crystal  symmetry  case  method  remark  result  measured
trigonal selenium  P3121  -  GGA-PBEsol  doubtful: it relaxed to a cell whose proportions differ from the given one's by over 8%  elastic constant C33 103.7 GPa; elastic constant C44 38.69 GPa; polycrystalline Poisson's ratio ν (Hill average) 0.225  C33 74.1 GPa (hexagonal, single crystal, 300 K), C44 14.9 GPa (hexagonal, single crystal, 300 K), Poisson's ratio 0.27
rutile tin dioxide  -  -  r2SCAN+D3(BJ)-ATM  -  elastic constant C33 442.4 GPa; elastic constant C44 100.4 GPa; polycrystalline Poisson's ratio ν (Hill average) 0.298; longitudinal sound velocity v_l (polycrystalline) 7.027 km/s; speed of sound (shear waves, polycrystal) 3.770 km/s; Debye characteristic temperature from elastic data 547.1 K  C33 449.6 GPa (single crystal), C44 103.1 GPa (cassiterite (rutile structure), 298 K), Poisson's ratio 0.294 (rutile, 298 K, Hill average from single-crystal constants, ultrasonic pulse), longitudinal speed of sound 7.02 km/s (rutile), transverse speed of sound 3.75 km/s (polycrystal, ultrasonic), Debye temperature 563 K (rutile)
GdLuO3  P3m1  -  GGA-PBE  -  elastic constant C33 172.1 GPa; elastic constant C44 74.86 GPa; maximum spin magnetic moment on a single atom 6.767 μB; polycrystalline Poisson's ratio ν (Hill average) 0.384; longitudinal sound velocity v_l (polycrystalline) 4.511 km/s; speed of sound (shear waves, polycrystal) 1.958 km/s  -
LaPdAl3  I4mm  -  GGA-PBE  -  elastic constant C33 133.8 GPa; elastic constant C44 46.51 GPa; polycrystalline Poisson's ratio ν (Hill average) 0.289; longitudinal sound velocity v_l (polycrystalline) 5.178 km/s; speed of sound (shear waves, polycrystal) 2.820 km/s; Debye characteristic temperature from elastic data 341.3 K  -
hexagonal zinc telluride  P63mc  -  GGA-PBEsol  -  elastic constant C33 98.68 GPa; elastic constant C44 19.53 GPa  -
Y3Sc2InAs6  P3m1  -  r²SCAN  -  elastic constant C33 143.0 GPa; elastic constant C44 45.04 GPa; polycrystalline Poisson's ratio ν (Hill average) 0.260; longitudinal sound velocity v_l (polycrystalline) 5.142 km/s; speed of sound (shear waves, polycrystal) 2.929 km/s; Debye characteristic temperature from elastic data 340.6 K  -
GaAlPSb  R3m  -  GGA-PBE  -  elastic constant C33 126.5 GPa; elastic constant C44 31.50 GPa  -
Zr2CAl MAX phase  -  -  r²SCAN  -  elastic constant C33 239.4 GPa; elastic constant C44 96.19 GPa; polycrystalline Poisson's ratio ν (Hill average) 0.199; longitudinal sound velocity v_l (polycrystalline) 7.046 km/s; speed of sound (shear waves, polycrystal) 4.319 km/s; Debye characteristic temperature from elastic data 547.8 K  -
SnSSe  P3m1  on the lattice of GeSSe  PBE+D3(BJ)  -  elastic constant C33 83.73 GPa; elastic constant C44 17.23 GPa; polycrystalline Poisson's ratio ν (Hill average) 0.302  -
NbWS3Se  P3m1  -  GFN1-xTB (tight binding)  -  elastic constant C33 91.54 GPa; elastic constant C44 3.90 GPa  -
AlBN2  P3m1  -  GGA-PBEsol  -  elastic constant C33 639.5 GPa; elastic constant C44 118.6 GPa; polycrystalline Poisson's ratio ν (Hill average) 0.264; Vickers hardness predicted by an empirical model 21.38 GPa; longitudinal sound velocity v_l (polycrystalline) 11.53 km/s; speed of sound (shear waves, polycrystal) 6.524 km/s  -
B2NP  P-6m2  -  DFT-LDA  -  elastic constant C33 34.35 GPa; elastic constant C44 12.09 GPa  -
Al2PSb  R3m  at 2 GPa  GGA-PBEsol  -  elastic constant C33 141.3 GPa; elastic constant C44 30.13 GPa  -
cadmium sulfide (CdS)  P63mc  on the lattice of CdSe  revPBE+D3(BJ)  -  elastic constant C33 61.69 GPa; elastic constant C44 15.03 GPa; polycrystalline Poisson's ratio ν (Hill average) 0.266; longitudinal sound velocity v_l (polycrystalline) 3.579 km/s; speed of sound (shear waves, polycrystal) 2.021 km/s; Debye characteristic temperature from elastic data 218.8 K  unstrained CdS (P63mc): C44 14.89 GPa (quoted from Bolef et al.), Poisson's ratio 0.364 (isotropic average of measured elastic constants), longitudinal speed of sound 4.25 km/s (single crystal, low temperature, resonant Brillouin scattering), Debye temperature 219 K; unstrained CdS (hexagonal, P63mc): C33 94.1 GPa (single crystal, 298 K); unstrained CdS (hexagonal, point group 6mm, P63mc): transverse speed of sound 1800 m/s, or 1.8 km/s (single crystal, shear mode)
Cs3HBr2  P-6m2  -  DFT-LDA  -  elastic constant C33 38.46 GPa; elastic constant C44 6.61 GPa; polycrystalline Poisson's ratio ν (Hill average) 0.349; longitudinal sound velocity v_l (polycrystalline) 2.322 km/s; speed of sound (shear waves, polycrystal) 1.119 km/s; Debye characteristic temperature from elastic data 110.9 K  -
rutile niobium dioxide  -  -  r²SCAN  -  elastic constant C33 382.3 GPa; elastic constant C44 97.25 GPa; polycrystalline Poisson's ratio ν (Hill average) 0.319; longitudinal sound velocity v_l (polycrystalline) 8.251 km/s; speed of sound (shear waves, polycrystal) 4.251 km/s; Debye characteristic temperature from elastic data 623.0 K  NbO2 (low-temperature phase (distorted rutile), I41/a): Debye temperature 596 K (from elastic constants); NbO2 (tetragonal, I41/a): Poisson's ratio 0.318 (298 K, Hill average from single-crystal constants, ultrasonic pulse), longitudinal speed of sound 7.877 km/s (298 K, Hill average from single-crystal constants, ultrasonic pulse), transverse speed of sound 4.069 km/s (298 K, Hill average from single-crystal constants, ultrasonic pulse)